Computed values

## beta-cristobalite SiO2 [I-42d, tetragonal], +2% (001) biaxial strain
PBEsol results
theoretical direct band gap: 5.694 eV
measured: unstrained SiO2 (P42/mnm): optical gap = 8.75 eV (single crystal, 290 K, optical absorption threshold)